r2SCAN meta-GGA run on Ti2Au2C (R-3m) finished: calculated band gap = 0.00 eV
DFT-LDA run on CsLi₂ScBr₆ (R-3) finished: volume = 31.1 Å³ per atom
WC run on ErTeF (P4/nmm) finished: density of states within about 0.2 eV of the Fermi level = 5.905 states/eV per atom, spin polarisation near the Fermi level = -91.85 %, largest spin moment on one atom = 2.516 μB
rVV10 run on Mg₂SnZnO₄ (Pmm2) finished: lattice constant a = 4.174 Å, lattice constant b = 6.971 Å, lattice constant c = 3.420 Å, density = 4.951 g/cm³, mean distance to the nearest neighbour = 2.095 Å
HSE06 hybrid DFT run on RbAu₃Se₂ (P-3m1) finished: lattice constant a = 6.259 Å, density = 7.224 g/cm³, mean distance to the nearest neighbour = 2.676 Å [experiment: a = 6.112, c = 5.224 Å (diffraction)]
r2SCAN+rVV10 run on Sn3S (R-3c) finished: density of states within about 0.2 eV of the Fermi level = 0.490 states/eV per atom
r2SCAN meta-GGA run on HfZrGe2O8 (Cm), at 5 GPa finished: lattice constant a = 10.64 Å, lattice constant b = 3.800 Å, lattice constant c = 7.571 Å, density = 6.303 g/cm³, mean distance to the nearest neighbour = 1.895 Å, shortest distance from O to its first shell of neighbours = 1.844 Å
MACE-MPA-0 (machine-learned potential) run on CaMg₂Sb₂O₈ (P-3) finished: shear modulus (Hill average) = 19.68 GPa, Young's modulus (Hill average) = 53.88 GPa, elastic constant C11 = 117.8 GPa, elastic constant C12 = 59.13 GPa, elastic constant C13 = 42.40 GPa, elastic constant C33 = 99.28 GPa
SOGGA11-X run on GeSi₅ (Imm2), -2.25% uniaxial deformation along [010] finished: calculated band gap = 2.47 eV
MS2 run on LaYSeTe (R3m) finished: energy of formation = -1.79 eV per atom
DFT-LDA run on CsCl-type MgY (remark: without LO-TO splitting) finished: top optical phonon = 234 cm⁻¹
LDA (VWN) run on ordered Cu₅Sn₀.₅Ge₀.₅ (C2/m), at 1.5 GPa finished: density of states within about 0.4 eV of the Fermi level = 0.287 states/eV per atom
r2SCAN meta-GGA run on K2CuCl (Cmcm) (remark: without LO-TO splitting) finished: top optical phonon = 238 cm⁻¹
r2SCANh run on ordered In₀.₇₅Al₀.₂₅P₀.₅Sb₀.₅ (Cmm2) finished: calculated smallest direct gap = 0.841 eV
SevenNet-0 (machine-learned potential) run on ZnRhF₆ (R-3), +0.8% (0001) biaxial strain finished: lowest optical phonon at the zone centre (negative if imaginary) = 99.76 cm⁻¹
DFT (PBEsol) run on TaRuCo (P6₃/mmc) (remark: without LO-TO splitting) finished: top optical phonon = 268 cm⁻¹
r2SCAN meta-GGA run on MgZnSSe (P4/mmm) finished: density of states within about 0.2 eV of the Fermi level = 0.091 states/eV per atom
r2SCAN meta-GGA run on ordered Sn₁.₅Ge₁.₅Pb₂ (R3m) finished: density = 6.878 g/cm³, mean distance to the nearest neighbour = 2.770 Å, lattice constant a = 4.539 Å, lattice constant c = 56.95 Å, mean distance from the Pb site to its 4 nearest neighbours = 2.855 Å
HSE06 hybrid DFT run on B₅N₂As₃ (R3m), at 3 GPa (remark: doubtful) finished: calculated smallest direct gap = 0.426 eV
r2SCAN+D3(BJ)-ATM run on CaSn3O4 (P-62c) finished: mean electron mass = 0.58 electron masses
PET-MAD-S 1.6 (machine-learned potential) run on TiMoN (P4/nmm), on the lattice of HfMoN finished: lowest optical phonon at the zone centre (negative if imaginary) = 137.7 cm⁻¹
MACE-MPA-0 (machine-learned potential) run on hexagonal close-packed zirconium finished: volume = 23.5 Å³ per atom [experiment: volume 23.28 Å³/atom (diffraction)]
HSE06 hybrid DFT run on Ti₄Fe (I4/m), at 6 GPa finished: lowest optical phonon at the zone centre (negative if imaginary) = 48.90 cm⁻¹
PET-OMAD-S (machine-learned potential) run on KAuS (Cmcm) finished: bulk modulus = 15 GPa
DFT (PBEsol) run on ScIrSn (F-43m) finished: energy of formation = -0.71 eV per atom
rMGGAC run on K₂HgTe₂ (I4/mmm) finished: onset of strong absorption (10 per μm) = 3.431 eV, reflectance at 589 nm = 12.79 %, refractive index at 589 nm = 2.114, extinction coefficient at 589 nm = 0.000, refractive index at 193 nm = 1.603, extinction coefficient at 193 nm = 1.217
DFT (PBEsol) run on Co3In2B2 (Cmmm) finished: density of states within about 0.2 eV of the Fermi level = 0.640 states/eV per atom, spin polarisation near the Fermi level = -3.36 %, shear modulus (Hill average) = 62.76 GPa, Young's modulus (Hill average) = 168.0 GPa, largest spin moment on one atom = 0.118 μB, Poisson's ratio (Hill average) = 0.339
r2SCANh run on Hg₂Mg₃ZnS₄Se₂ (Pm) (remark: doubtful: it includes the strain energy of another functional's geometry) finished: energy of mixing from HgZn2S2Se and HgMg2S2Se in the R3m structure = 4.600 meV/atom
HSE06 hybrid DFT run on CaAuAs (P-6m2), uniaxial ε_[1-100] = +4.5%, ε⊥ = 0 finished: calculated band gap = 0.00 eV
HSE06 hybrid DFT run on MgCdHg2Te4 (I-42m) finished: calculated band gap = 1.05 eV
r2SCAN+rVV10 run on boron nitride (Fmm2), +1% (010) biaxial strain finished: calculated band gap = 3.80 eV [experiment: unstrained BN (phase not stated): band gap 6.4 eV (300 K, indirect)]
HSE06+BSE run on rubidium cyanamide (C2/m) finished: binding energy of the lowest direct exciton = 0.928 eV, refractive index at 589 nm with excitons = 1.845